DFT results

Crystal; Symmetry; System; Method; Remark; Calculated band gap [eV]; observed
TiLi₂F₆; P4₂/mnm; under biaxial strain of -4.5% in the (001) plane; HSE06; -; 6.7; -
AgLaSTe; P2₁/c; under biaxial strain of -0.8% in the (010) plane; LAK; -; 1.1; -
Ge₂ZrTiO₆; I4mm; -; GGA-PBEsol; -; 1.5; -
TaW₃S₅Se₃; P3m1; -; rev-vdW-DF2; -; 0.0; -
WTa₄N₅; P6̄m2; +2% strain along [0001], no Poisson relaxation; r²SCAN; -; 0.0; -
GeBi₃SbSe₇; P3m1; -; r2SCAN+rVV10; -; 0.5; -
CdC₆; P6/mmm; at 3 gigapascals; GFN1-xTB (tight binding); -; 0.0; -
NaTl-type CdLi; Fd3̄m; -; LDA (VWN); -; 0.0; -
TiSiC₂; R3m; -; optB88-vdW; -; 1.3; -
CoRu₃; Pmm2; -; r²SCAN; -; 0.0; -
AlYSc₂N₄; Cm; -; GW (G0W0@PBEsol); -; 1.4; -
GeSb₂Te₄; -; nanosheet, biaxially strained in plane by +1%; HSE06; -; 0.4; -
MoTi₃CN₃; Amm2; under biaxial strain of -1% in the (001) plane; LDA; -; 0.0; -
WTaC₂; P6̄m2; -; GGA-PBEsol; -; 0.0; -
GeSi₅; Imm2; +3% strain applied along the [001] axis; HSE06@PBE; -; 0.9; -
Hg2SSe; R-3m; -; GGA-PBE; -; 0.0; -
SnGeSi2O8; Pmmm; +1.6% uniaxial strain along [010]; HSE06@PBE; -; 4.2; -
TiSi₃O₈; C2; fixed Si₃GeO₈ cell; HSE06; -; 6.1; -
AlY₃N₄; R3̄m; fixed Y₃ScN₄ cell; WC; -; 0.4; -
CdCl2-type MgCl₂; -; at 1 gigapascals; GW (G0W0@PBE); -; 8.1; MgCl2 (R-3m) at ambient pressure: band gap = 9.2 eV
AlScBi₂O₆; P4/mmm; at 4 gigapascals; GGA-PBEsol; -; 0.9; -
Zn2NBr; -; sheet, +2% biaxial strain in its plane; LDA; -; 1.0; -
Al₄InBN₆; P3m1; -; LDA; -; 1.4; -
PtTe₂; P3̄m1; under biaxial strain of -2% in the (101̄0) plane; rev-vdW-DF2; -; 0.0; PtTe2 (1T monolayer, P-3m1): band gap = 0.51 eV (monolayer, film, scanning tunneling spectroscopy)
Au₅Rb; P6/mmm; -; r2SCAN+D4; -; 0.0; -
Sn₂Ni₂TiHf; Pmn2₁; +4.5% equibiaxial strain in (100), other strain components zero; GGA-PBE; -; 0.2; -
Zn₄S₃Se; P3m1; under biaxial strain of +2% in the (0001) plane; GGA-PBEsol; -; 1.3; -
wurtzite BeTe; -; under biaxial strain of -0.75% in the (0001) plane; GW (G0W0@PBEsol); doubtful: the step to a band edge, which was taken from another method's bands, may not hold here; 2.9; unstrained BeTe (F-43m): band gap = 2.8 eV (indirect)
rock-salt SrTe; Fm3̄m; under biaxial strain of -0.8% in the (001) plane; HSE06@PBE; -; 2.3; unstrained SrTe (Fm-3m): smallest direct gap = 3.6 eV (optical spectroscopy)
Li₂NaF₃; P2/m; under biaxial strain of +0.5% in the (010) plane; LDA; -; 7.3; -
PbFCl-type ZrOS; -; -; GGA-PBEsol; -; 0.6; -
SnRuCa₂O₆; P4/mmm; fixed Pb₂RuSnO₆ cell; GGA-PBEsol; -; 0.0; -